Calculated properties

At the HISS level, FeTe4Zn3 (P-42m) shows an average volume per atom of 28.9 Å³/atom.
According to MS-B86bl, zircon-type lutetium orthovanadate (I4_1/amd) has an average volume per atom of 13.1 Å³/atom. When it is measured, the volume is 12.80 Å³/atom (298 K, diffraction).